When ordered SeBr1.5Cl1.5 (space group #2) is calculated with r²SCAN+D4, the theoretical band gap is 1.5 eV.

We ran r²SCAN+rVV10 on gallium arsenate (GaAsO4) (space group #14) and found that its theoretical band gap is 2.0 eV.

When CuMgLuAs2 (space group #156) is calculated with HSE, the theoretical band gap is 0.9 eV.

We ran DD-r²SCANH with spin-orbit coupling on Au3Cs3Sb2 (space group #166) and found that its theoretical band gap is 1.9 eV.

When Rb2PoBr6 (space group #87) is calculated with HSE, the theoretical band gap is 3.3 eV.

We ran HSE on Fe3V3AsTe3 (space group R3m) and found that its theoretical band gap is 0.0 eV.

We ran GGA-PBEsol on MgP (space group Fm-3m) and found that its theoretical band gap is 0.0 eV.

We ran r²SCAN+rVV10 on ilmenite-type lithium tantalate and found that its theoretical band gap is 5.0 eV. Experimentally, LiTaO3 (R3c) has a band gap of 4.7 eV.

We ran r²SCAN on CaLi2Si2 (space group #139) and found that its theoretical band gap is 0.0 eV.

We ran r²SCAN on Be2Li2SbAs (space group #115) and found that its theoretical band gap is 1.5 eV.

We ran LDA on CaGe3 (space group #63) and found that its theoretical band gap is 0.0 eV. Experiment gives CaGe3 (I4/mmm) a band gap of 0 eV (a metal, no gap).

When BiBaLi (space group #194) is calculated with HSE, the theoretical band gap is 1.1 eV.

We ran HSE on mercurous fluoride (HgF) (space group #139) and found that its theoretical band gap is 2.3 eV.

When Pb2GaMg6 (space group #189) is calculated with r²SCAN, the theoretical band gap is 0.0 eV.

We ran HSE on rubidium germanium chloride (RbGeCl3) (space group #198) and found that its theoretical band gap is 4.7 eV. In the lab, RbGeCl3 (P21/m) shows an optical gap of 3.9 eV (powder, UV-visible absorption edge).

When MnTlIO6 (space group #149) is calculated with r²SCAN+U, the theoretical band gap is 2.0 eV.